First-principles data

Formula & Space group & System & observed & Theory & Remark & Cell volume per atom [Å3/atom] \\
\hline
CaMgTl$_{2}$BrCl$_{5}$ & P1 & 3 GPa & - & r²SCAN & - & 25 \\
ordered SnS$_{1.5}$Te$_{0.5}$ & Pmn2$_{1}$ & - & - & HSE06+D3(BJ) & - & 24 \\
PbTe$_{3}$ & P4/mmm & - & - & SCAN & - & 33 \\
B1 beryllium telluride & - & - & - & r²SCAN & - & 19 \\
ordered W$_{1.5}$Mo$_{0.5}$SiC$_{3}$ & P3m1 & - & - & MS-B86bl & - & 12 \\
Pb$_{3}$CdS$_{2}$Se$_{2}$ & R3m & uniaxial strain ∥ [11$\bar{2}$0]: -3% & - & r2SCANh+SOC & - & 26 \\
ordered Ge$_{0.125}$Si$_{0.875}$ & P$\bar{4}$3m & uniaxial strain ∥ [111]: +2.4% & - & r²SCAN & - & 21 \\
Ga$_{2}$TaAsO$_{8}$ & Cmmm & - & - & SevenNet-l3i5 (machine-learned potential) & - & 11 \\
Ti$_{4}$GaSn & C2/m & - & - & r2SCAN+SOC & - & 17 \\
Zr5Ru & Cmmm & - & - & HSE06 & - & 21 \\
Ga$_{3}$AlBAs$_{5}$ & R3m & - & - & GFN1-xTB (tight binding) & - & 21 \\
CdHgSe2 & P4/mmm & - & - & vdW-DF-cx & - & 23 \\
Fr2MoAgI6 & Fm-3m & - & - & PBEsol & - & 38 \\
Sr$_{2}$Mn$_{3}$As$_{2}$O$_{2}$ & I$\bar{4}$m2 & - & - & PBEsol & - & 16 \\
BaSrLaTaO$_{6}$ & R3 & - & - & r²SCAN & - & 16 \\
indium monoarsenide (InAs) & P4$_{2}$/mnm & - & InAs (F-43m): volume 27.79 Å³/atom (diffraction) & PET-OMAD-S (machine-learned potential) & - & 30 \\
FeSi & Pm-3m & -1% biaxial strain in the (110) plane & - & CHGNet 0.3.0 (machine-learned potential) & - & 10 \\
Pt$_{2}$Cu$_{2}$AsPS$_{4}$ & Cm & 12 GPa & - & vdW-DF-cx & - & 16 \\
ZrV$_{2}$C$_{2}$ & Immm & - & - & HSE06 & - & 12 \\
rock-salt ScS & Fm-3m & +3.6% uniaxial strain along [110] & unstrained ScS (Fm-3m): volume 17.23 Å³/atom (diffraction) & LDA & - & 17 \\
Ti$_{2}$CAs & P6$_{3}$/mmc & - & - & SevenNet-l3i5 (machine-learned potential) & doubtful: it relaxed to a cell whose proportions differ from the given one's by over 8% & 13 \\
Y$_{2}$SiS & P4/mmm & - & - & HSE06 & - & 23 \\
magnesium monoxide (MgO) & P4$_{2}$/mnm & uniaxial strain ∥ [110]: -0.5% & unstrained MgO (Fm-3m): volume 9.35 Å³/atom (300 K, diffraction) & SCAN+rVV10 & - & 12 \\
Zr$_{2}$TaC$_{2}$N & I4/mmm & - & - & r²SCAN & - & 12 \\